First-principles data

Sr3Co2RhO9 (C2) by r2SCAN+U → electron occupation of the 3d subshell per cobalt atom 6.8, band center ε_3d − E_VBM of occupied Co states -4.41 eV, electron occupation of the 4d subshell per rhodium atom 6.5, band center ε_4d − E_VBM of occupied Rh states -4.88 eV, electron occupation of the 2p subshell per oxygen atom 5.1, band center ε_2p − E_VBM of occupied O states -2.35 eV
Zr3GeN (Cmcm) by DFT-r2SCAN → EFG V_zz (Ge) -2.04 ×10²¹ V/m², EFG asymmetry parameter η at the Ge site 0.68, modulus of the germanium nuclear quadrupole coupling e²Qq/h 9.65 MHz, highest NQR transition frequency for Ge 1.55 MHz, EFG V_zz (N) -1.19 ×10²¹ V/m², EFG asymmetry parameter η at the N site 0.97
ScMoO4F (C2/m) by DFT-r2SCAN → avg. Bader vol. (Sc) 8.4 Å^3, avg. Bader vol. (Mo) 11.4 Å^3, avg. Bader vol. (O) 18.4 Å^3, avg. Bader vol. (F) 16.6 Å^3
ZnTe (P42/mnm) by r2SCAN+rVV10 shifted to the HSE06 gap → RI (long-wavelength limit) 2.66, high-frequency dielectric constant ε_∞ 7.09, index of refraction at 589 nm 2.92, long-wavelength birefringence 0.009, birefringence at 589 nm 0.036, threshold energy for direct absorption of 1 per micrometer 2.46 eV [experimental value: ZnTe (F-43m): refractive index 2.79 (at 1064 nm), electronic permittivity 7.28]
PdCd2In (P63/mmc) by DFT-r2SCAN → EFG V_zz (Pd) -2.70 ×10²¹ V/m², EFG asymmetry parameter η at the Pd site 0.00, modulus of the palladium nuclear quadrupole coupling e²Qq/h 43.0 MHz, highest NQR transition frequency for Pd 12.9 MHz, EFG V_zz (Cd) -4.69 ×10²¹ V/m², EFG asymmetry parameter η at the Cd site 0.00
Th3PaSe4 (I4/mmm) by r2SCAN+rVV10 → minimum Pa–Se interatomic distance 2.90 Å, minimum Th–Se interatomic distance 2.94 Å
MgWO3(TeO3) (R3) by r2SCAN+rVV10 → electron occupation of the 5d subshell per tungsten atom 3.1, band center ε_5d − E_VBM of occupied W states -4.06 eV, electron occupation of the 5s subshell per tellurium atom 1.4, band center ε_5s − E_VBM of occupied Te states -7.66 eV, electron occupation of the 5p subshell per tellurium atom 1.7, band center ε_5p − E_VBM of occupied Te states -4.36 eV
Cs3Pd2Cl7 (I4/mmm) by r2SCAN+rVV10 → net magnetization 0.00 Bohr magnetons per atom